{"compound": "TaMo2Si6", "space_group": "I4/mmm", "system": "(110) surface", "method": "r2SCAN", "WF [eV]": 4.09}
{"compound": "C49 titanium disilicide(021) surface", "method": "r²SCAN+rVV10", "WF [eV]": 4.89, "experiment": "TiSi2 (Fddd): work function = 4.53 eV (photoemission in ultrahigh vacuum)"}
{"compound": "BiZr2O2", "space_group": "I4/mmm", "system": "(102) surface", "method": "r2SCAN", "WF [eV]": 3.63}
{"compound": "Al3Ru6Fe2Li(121) surface", "space_group": "Immm, #71", "method": "r2SCAN", "WF [eV]": 4.15}
{"compound": "Ba2HfTaO6", "space_group": "Fm-3m", "system": "(111) surface", "method": "r2SCAN", "WF [eV]": 3.31}
{"compound": "AlGaSc2(310) surface", "space_group": "Fm-3m, #225", "method": "r²SCAN+rVV10", "WF [eV]": 3.69}
{"compound": "Al3Hf5N(21-32) surface", "space_group": "P6_3/mcm, #193", "method": "r2SCAN", "WF [eV]": 3.63}
{"compound": "α-Ir2PrSi2(103) surface", "method": "r2SCAN", "WF [eV]": 4.02}
{"compound": "LiZrTe2", "space_group": "P-3m1", "system": "(01-12) surface", "method": "r²SCAN+D4", "WF [eV]": 3.87}
{"compound": "Al3Ba(110) surface", "space_group": "Cmcm, #63", "method": "r2SCAN", "WF [eV]": 2.65}
{"compound": "hexagonal MoU2(0001) surface", "method": "LDA", "WF [eV]": 4.22}
{"compound": "Co5B16(011) surface", "space_group": "Pmma, #51", "system": "NSP calculation", "method": "r2SCAN", "WF [eV]": 5.23}
{"compound": "Hf2BAs(0001) surface", "space_group": "P6_3/mmc, #194", "method": "r2SCAN", "WF [eV]": 5.44}
{"compound": "In5HgZrLu(112) surface", "space_group": "P4/mmm, #123", "method": "r2SCAN", "WF [eV]": 4.08}
{"compound": "RuRe2B6(310) surface", "space_group": "Cmcm, #63", "method": "r2SCAN", "WF [eV]": 4.86}
{"compound": "AgLi2(10-11) surface", "space_group": "P6/mmm, #191", "method": "PBEsol", "WF [eV]": 3.14}
{"compound": "TiNb2", "space_group": "P-3m1", "system": "(10-11) surface", "method": "r²SCAN+rVV10", "WF [eV]": 3.64}
{"compound": "OsRuReB6(010) surface", "space_group": "Ama2, #40", "method": "r2SCAN", "WF [eV]": 5.01}
{"compound": "SnCdP8(1-10) surface", "space_group": "P-1, #2", "method": "r2SCAN", "WF [eV]": 4.51}
{"compound": "La6Sr21O26(001) surface", "space_group": "Immm, #71", "method": "r2SCAN", "WF [eV]": 2.93}
{"compound": "WV2(210) surface", "space_group": "Fd-3m, #227", "method": "r2SCAN", "WF [eV]": 3.91}
{"compound": "Ru3OsSi4", "space_group": "Im-3m", "system": "(211) surface", "method": "PBEsol", "WF [eV]": 4.87}
{"compound": "Pb3Tm5Ge(001) surface", "space_group": "C2/m, #12", "method": "r2SCAN", "WF [eV]": 3.49}
{"compound": "Ru3Ti2Sc(101) surface", "space_group": "P4/mmm, #123", "method": "PBEsol", "WF [eV]": 3.75}